Calculated properties

DFT (LDA) gives monoclinic LaTaO4 (P21/c) (remark: doubtful: it includes the strain energy of another functional's geometry) a formation energy of -3.63 eV/atom.
r²SCAN+SOC gives Pd3CuZn (Cmcm) (remark: doubtful: it includes the strain energy of another functional's geometry) a formation energy of -0.34 eV/atom.
DFT-r2SCAN gives Ca2Au3Bi (P6/mmm) a formation energy of -0.70 eV/atom.
DFT-r2SCAN gives PuAs (#225) (remark: doubtful: it includes the strain energy of another functional's geometry) a formation energy of -1.44 eV/atom.
DFT-HSE06 predicts that LaZn5Ga2 (Immm) (remark: doubtful: it includes the strain energy of another functional's geometry) has a formation energy of -0.33 eV/atom.
DFT-r2SCAN predicts that Ca2MgAg4Al3 (#115) (remark: doubtful: it includes the strain energy of another functional's geometry) has a formation energy of -0.24 eV/atom.
BLYP gives Au4In2SnSb (#25) a formation energy of -0.16 eV/atom.
PET-OMat-S (machine-learned potential) gives BaYZn2Ge2 (#164) a formation energy of -0.57 eV/atom.
DFT-r2SCAN predicts that BaGa2O4 (P6322) has a formation energy of -2.43 eV/atom.
r²SCAN+SOC predicts that Ca2VIr3 (#194) (remark: doubtful: it includes the strain energy of another functional's geometry) has a formation energy of -0.53 eV/atom.
DFT-r2SCAN gives Ga6AlInAs7Sb (Cm) a formation energy of -0.41 eV/atom.
When Nb3Al (Pm-3n) is measured, the formation enthalpy is -77 kJ/mol (powder, 298 K, Knudsen effusion vapour pressure). AM05 gives A15 Nb3Al (Pm-3n) (remark: doubtful: it includes the strain energy of another functional's geometry) a formation energy of -0.19 eV/atom.